Calculated properties

Calculations on GeWF₆ (space group R3̄, no. 148) with DFT (PBEsol) yield a volume of 16 Å3/atom.

With TASK, we obtain for Mo₄WAl (space group C2/m, no. 12) an average DOS within approximately ±0.2 eV of the Fermi level of 0.490 states/eV per atom.

Calculations on Mn₅In₂Al (space group I4/mmm, no. 139) with vdW-DF-cx yield a calculated electronic band gap of 0.0 eV.

With DFT (PBEsol), we obtain for tetragonal SrTiO3 (space group I4/mcm) (+1.5% biaxial strain in the (110) plane) a volume of 12 Å3/atom. In experiments on unstrained SrTiO3 (I4/mcm), the volume is 11.84 Å³/atom (diffraction).

Calculations on C₂₂H₂₄O₄ (space group P1̄, no. 2) with HSE06+D3(BJ) (remark: doubtful: the cell isn't fully relaxed) yield a calculated electronic band gap of 3.5 eV.

With TM, we obtain for CrNi₃ (space group Pmmm, no. 47) an average DOS within approximately ±0.2 eV of the Fermi level of 1.160 states/eV per atom, an average band velocity magnitude at EF of 2.578 10⁵ m/s, a spin polarisation near the Fermi level of 18.18 % and a highest spin moment of any atom of 0.755 Bohr magnetons.

Calculations on Hf₈Ir₄As₃P (space group Cm, no. 8) with r2SCAN meta-GGA yield a formation energy of -1.1 eV per atom.

With r2SCAN meta-GGA, we obtain for WCo₄NiSi₉ (space group R3m, no. 160) a volume of 13 Å3/atom.